Computed values

compound	symmetry	functional	result	experiment
TiSn₅N₈	F4̄3m	DFT-PBEsol	mass per unit volume 6.979 g cm⁻³; average nearest-neighbour interatomic distance 2.066 Å; cell parameter a 8.951 Å; ⟨d⟩ from the Ti site to its 4 NNs 1.979 Å	-
LiCdIn₂	F4̄3m	DFT-PBEsol	mass per unit volume 6.591 g cm⁻³; average nearest-neighbour interatomic distance 3.056 Å; cell parameter a 7.059 Å; ⟨d⟩ from the Cd site to its 8 NNs 3.056 Å	-
ZrPbSi₃Ge₅	P1	DFT-PBEsol	mass per unit volume 5.895 g cm⁻³; average nearest-neighbour interatomic distance 2.498 Å; cell parameter a 5.506 Å; lattice constant b 6.401 Å; c 6.644 Å; ⟨d⟩ from the Zr site to its 4 NNs 2.730 Å	-
Ga₂SbI	P3m1	rVV10	mass per unit volume 4.523 g cm⁻³; average nearest-neighbour interatomic distance 2.802 Å; cell parameter a 4.332 Å; c 35.08 Å; ⟨d⟩ from the Sb site to its 3 NNs 2.668 Å	-
Pb₃SSeTe	Cm	DFT-PBE	mass per unit volume 7.538 g cm⁻³; average nearest-neighbour interatomic distance 2.981 Å; cell parameter a 19.29 Å; lattice constant b 4.433 Å; c 4.548 Å; lattice parameter β (conventional cell) 103.0 degrees	-
hafnium silicate	P2	DFT-PBEsol	mass per unit volume 4.865 g cm⁻³; average nearest-neighbour interatomic distance 1.714 Å; cell parameter a 5.848 Å; lattice constant b 5.574 Å; c 8.660 Å; lattice parameter β (conventional cell) 101.0 degrees	HfSiO4 (hafnon, I41/amd): density 6.97 g/cm³ (calculated from X-ray cell, synthetic)
rubidium hexafluoroarsenate	R3̄	DFT-PBE	mass per unit volume 3.160 g cm⁻³; average nearest-neighbour interatomic distance 1.926 Å	-
HfSTe	P-3m1	PBE+D3(BJ)	mass per unit volume 7.453 g cm⁻³; average nearest-neighbour interatomic distance 2.661 Å; cell parameter a 3.657 Å; c 13.01 Å; ⟨d⟩ from the Hf site to its 6 NNs 2.725 Å	-
tungsten tetraboride	Immm	DFT-PBEsol	mass per unit volume 8.923 g cm⁻³; average nearest-neighbour interatomic distance 1.871 Å; cell parameter a 2.956 Å; lattice constant b 4.952 Å; c 5.773 Å; ⟨d⟩ from the W site to its 12 NNs 2.275 Å	WB4 (P63/mmc): density 10.158 g/cm³
GaC2N	Pmm2	DFT-PBEsol	mass per unit volume 5.385 g cm⁻³; average nearest-neighbour interatomic distance 1.673 Å; cell parameter a 2.705 Å; lattice constant b 2.813 Å; c 4.367 Å; ⟨d⟩ from the Ga site to its 4 NNs 1.924 Å	-
Sn₂ScTaO₆	P4/mmm	DFT-PBE	mass per unit volume 6.850 g cm⁻³; average nearest-neighbour interatomic distance 2.149 Å; cell parameter a 4.062 Å; c 8.217 Å; ⟨d⟩ from the Sc site to its 6 NNs 2.063 Å	-
fergusonite yttrium tantalate	C2/c	DFT-PBEsol	mass per unit volume 7.672 g cm⁻³; average nearest-neighbour interatomic distance 1.965 Å; cell parameter a 6.928 Å; lattice constant b 10.88 Å; c 5.039 Å; lattice parameter β (conventional cell) 130.5 degrees	b = 10.922 Å (powder X-ray diffraction, on the paper's own axes); YTaO4 (phase not stated): density 7.5 g/cm³ (Nb-activated phosphor)
MgAs₂O₆	P4₂/mnm	DFT-PBEsol	mass per unit volume 5.219 g cm⁻³; average nearest-neighbour interatomic distance 1.867 Å; cell parameter a 4.455 Å; c 8.661 Å; ⟨d⟩ from the As site to its 6 NNs 1.863 Å	-
MgZnSc₄O₈	F4̄3m	DFT-PBEsol	mass per unit volume 4.001 g cm⁻³; average nearest-neighbour interatomic distance 2.042 Å; cell parameter a 8.706 Å; ⟨d⟩ from the Sc site to its 6 NNs 2.101 Å	-
zinc-blende cadmium telluride	-	DFT-PBEsol	mass per unit volume 5.819 g cm⁻³; average nearest-neighbour interatomic distance 2.812 Å; cell parameter a 6.495 Å; ⟨d⟩ from the Te site to its 4 NNs 2.812 Å	density 5.86 g/cm³ (300 K), a = 6.481 Å (cubic)
tungsten triselenide	C2/m	DFT-PBEsol	mass per unit volume 7.767 g cm⁻³; average nearest-neighbour interatomic distance 2.467 Å; cell parameter a 9.148 Å; lattice constant b 8.713 Å; c 5.897 Å; lattice parameter β (conventional cell) 130.1 degrees	-